DFT results

Compound  Symmetry  Case  Method  Remark  Result  observed
chalcopyrite AgAlSe2  -  +1% [001] uniaxial strain  DFT-r2SCAN  -  calculated electronic band gap 1.8 eV  unstrained AgAlSe2 (I-42d): band gap 2.55 eV
Ti4BN3  Pm-3m  same cell size and shape as Hf4BN3  PBEsol+DMFT  -  largest persistent d-electron local moment in the paramagnet 0.258 μB; largest instantaneous d-shell magnetic moment 1.483 μB; quasiparticle mass renormalization 1.259  -
WNbMo3 intermetallic  R3m  -  DFT-PBEsol  -  V/N 16 Å3/atom  -
Nb2Pd3Pt3  C222  -  r2SCAN+rVV10  doubtful: it includes the strain energy of another functional's geometry  NbPd3–NbPt3 mixing energy (I4/mmm endmembers as reference) -17.57 meV per atom  -